First-principles data

WC gives Cd₂STe (space group P4̄m2) (biaxial ε∥ = +1.5%, (110) plane) a theoretical bandgap energy of 0.28 eV.
DFT-PBE predicts that Zr2TiO6 (space group P-3m1) has a theoretical bandgap energy of 1.91 eV.
DFT (LDA) gives TaMoSeSTe₂ (space group P3m1) a theoretical bandgap energy of 0.00 eV.
TPSS gives SiSn (space group R3̄m) (biaxial ε∥ = +2%, (112̄0) plane) (remark: doubtful: so small a gap may close between the k-points) a theoretical bandgap energy of 0.03 eV.
DFT-PBEsol gives NaHZnSiO4 (space group P212121) (+0.75% biaxial strain in the (100) plane) a theoretical bandgap energy of 3.49 eV.
DFT (r2SCAN) gives Ga₄AlP₅ (space group Cm) a theoretical bandgap energy of 1.96 eV.
rSCAN gives MgCu₂Se₂ (space group P4̄m2) (under uniaxial strain of +1% in the [100] direction) (remark: doubtful: the gap is so narrow that the bands may be crossed or inverted) a theoretical bandgap energy of 0.12 eV.
hybrid DFT (HSE06) gives ScAl₃N₄ (space group P4̄3m) a theoretical bandgap energy of 4.44 eV.
revPBE gives Cd₃B₂Pb₃C₂ (space group P6̄m2) (at p = 8 GPa) a theoretical bandgap energy of 0.00 eV.
DFT-PBE predicts that a nanosheet of HfSnS₂Se₂ (uniaxial strain of +2% in the sheet plane, transverse to the shortest primitive vector) has a theoretical bandgap energy of 0.00 eV.
DFT (r2SCAN) gives NbP (niobium phosphide) (space group P6₃/mmc) (NiAs-type before relaxation) a theoretical bandgap energy of 0.00 eV. Experiment gives NbP (non-centrosymmetric tetragonal, I41md) a band gap of 0 eV (metallic, no gap).
DFT-PBE predicts that MgZnNI (space group R3m) has a theoretical bandgap energy of 0.00 eV.
HSE06@PBE predicts that Na2MgSi2O6 (space group R-3) has a theoretical bandgap energy of 4.92 eV.
DFT-PBEsol predicts that CdHg₃Se₄ (space group P4̄3m) has a theoretical bandgap energy of 0.00 eV.
PBE0@PBE predicts that HfSnCl8 (space group P2) has a theoretical bandgap energy of 4.50 eV.
DFT (LDA) predicts that YAuO₂ (space group P6₃/mmc) (biaxial ε∥ = +1.5%, (0001) plane) has a theoretical bandgap energy of 2.68 eV.
r2SCAN+D3(BJ) predicts that InTe (space group C2/m) (-3% biaxial strain in the (001) plane) has a theoretical bandgap energy of 0.43 eV. Measurements on unstrained InTe (tetragonal TlSe-type, I4/mcm) find a band gap of 0.4 eV (77 K, scanning tunnelling spectroscopy).
GW (G₀W₀@PBE) gives InGaAlAs₃ (space group P3m1) a theoretical bandgap energy of 0.63 eV.
HSE06@PBE gives Ge₃Si₃N₈ (space group Pm) a theoretical bandgap energy of 4.82 eV.
DFT-PBEsol predicts that MgZnO2 (space group I-42d) (+1% biaxial strain in the (100) plane) has a theoretical bandgap energy of 1.93 eV. Experimentally, Mg0.5Zn0.5O (alloy) has a band gap of 4.5 eV (film).
HSE06@PBE gives LaLuO3 (space group P-3m1) (remark: doubtful) a theoretical bandgap energy of 5.41 eV. In experiments on LaLuO3 (Pnma), the optical gap is 5.6 eV (at an unstated temperature, on a single crystal).
PBE+D3(BJ) predicts that P₂Se₃ (diphosphorus triselenide) (space group Pnma) has a theoretical bandgap energy of 0.34 eV.
PBE0 predicts that BN (boron nitride) (space group F4̄3m) has a theoretical bandgap energy of 6.60 eV. When it is measured, the band gap is 6.36 eV (cubic).
DFT-PBEsol gives Ni₂GeSi (space group P2₁/m) (+1.6% biaxial strain parallel to (100), zero out-of-plane strain) a theoretical bandgap energy of 0.00 eV.